Simulation summary

HgZn3Se4 [P-43m] was studied in r2SCAN meta-GGA, where its energy of formation equals -0.69 eV/atom.
Within r2SCAN+rVV10, NiAs-type PtSn [P63/mmc] is found to have a volume of 20.1 Å³/atom. In experiments on it, the volume is 19.91 Å³/atom (diffraction).